Calculated properties

When CsRbAu2F8 (Imm2) is calculated with WC, the formation energy is -1.8 eV per atom.
We ran CAM-B3LYP on B2AsSb (P-4m2) and found that its calculated smallest direct gap is 4.275 eV.
When Ti2NbGe6 (C222) is calculated with AM05, the density of states within about 0.2 eV of the Fermi level is 0.348 states/eV per atom.
We ran HSE06 hybrid DFT on monoclinic In2AlP3 (Cm) and found that its density of states within about 0.2 eV of the Fermi level is 0.249 states/eV per atom.
Experiment gives TiCo2 (Fd-3m) a volume of 12.55 Å³/atom (diffraction). We ran r2SCAN meta-GGA on cubic Laves phase TiCo2 and found that its volume is 12 Å³ per atom.
We ran HSE06 hybrid DFT on Cd7Se4Te3 (R3m) and found that its calculated band gap is 0.0 eV.
When tetragonal Mg2AgAlS4 (I-42m) is calculated with r2SCAN meta-GGA, the static dielectric constant is 7.
When Lu2In (P63/mmc) is calculated with r2SCAN meta-GGA, the density of states within about 0.2 eV of the Fermi level is 1.022 states/eV per atom, the Drude plasma energy (mean over directions) is 3.521 eV, the Drude plasma energy (in the basal plane) is 2.997 eV, the Drude plasma energy (along c) is 4.386 eV, the resistivity times mean free path, ρλ (mean over directions) is 15.37 10⁻¹⁶ Ω m² and the resistivity times mean free path, ρλ (in the basal plane) is 20.61 10⁻¹⁶ Ω m².
We ran DFT (PBEsol) on cubic SbRh3 (Pm-3m) (+1.2% isotropic strain within the (001) plane) and found that its density of states within about 0.2 eV of the Fermi level is 0.617 states/eV per atom, its mean Fermi velocity is 3.150 10⁵ m/s, its energy relative to the unstrained cell is 4.323 meV/atom and its mean in-plane stress, positive in tension is 3.937 GPa.
When tetragonal Ag2HgGeTe4 (I-42m) is calculated with DFT (PBEsol), the formation energy is -0.1 eV per atom.
When MgZn2Se3 (P63mc) is calculated with ωB97X, the calculated smallest direct gap is 7.057 eV.
When cubic YTiInGa (F-43m) (fixed YScInGa cell) is calculated with rev-vdW-DF2, the magnetic moment is 0.3 μB per atom.
When KGaSe2 (C2/c) is calculated with r2SCAN meta-GGA, the lowest optical phonon at the zone centre (negative if imaginary) is 22.81 cm⁻¹, the mean electronic relative permittivity is 4.233 and the long-wavelength refractive index (mean over directions) is 2.057.
We ran TM on orthorhombic ordered Nb0.5Ta0.5Mo2 (Cmmm) and found that its density of states within about 0.2 eV of the Fermi level is 0.432 states/eV per atom.
We ran GFN1-xTB (tight binding) on SnSi3 (P-3m1) (at 6 GPa) and found that its volume is 23 Å³ per atom.
When PtNiGe2Si2 (R-3m) (-1.2% uniaxial strain along [0001]) is calculated with r2SCAN meta-GGA, the volume is 16 Å³ per atom.
We ran r2SCAN+D3(BJ) on hexagonal BaHOCl (P63mc) (fixed BaHOBr cell) (remark: without LO-TO splitting) and found that its highest zone-center phonon is 3756 cm⁻¹.
In experiments on TiAl2 (Cmmm), the volume is 16.09 Å³/atom (diffraction). When TiAl2 (Pmmn) is calculated with HSE06 hybrid DFT, the volume is 16 Å³ per atom.
We ran PET-OMat-S (machine-learned potential) on TaRh2Ga (I4/mmm) and found that its shear modulus (Hill average) is 56.99 GPa, its Young's modulus (Hill average) is 156.9 GPa, its elastic constant C11 is 235.6 GPa, its elastic constant C12 is 203.7 GPa, its elastic constant C13 is 182.0 GPa and its elastic constant C33 is 304.1 GPa.
We ran optB88-vdW on α-Ta2C (P-3m1) (remark: doubtful) and found that its mean Fermi velocity is 4.164 10⁵ m/s.
When elpasolite Cs2KCuF6 (-1.6% isotropic strain within the (111) plane) is calculated with PBEsol+D3(BJ), the largest spin moment on one atom is 1.127 μB.
When PbHgS2 (Pmc21) is calculated with r2SCAN+rVV10, the volume is 29 Å³ per atom.
When orthorhombic Cu2HgGeS2Te2 (Fmm2) is calculated with r2SCAN meta-GGA, the volume is 24 Å³ per atom.
We ran r2SCAN meta-GGA on orthorhombic Rb2K3AuO2Te (Pmm2) and found that its volume is 31 Å³ per atom.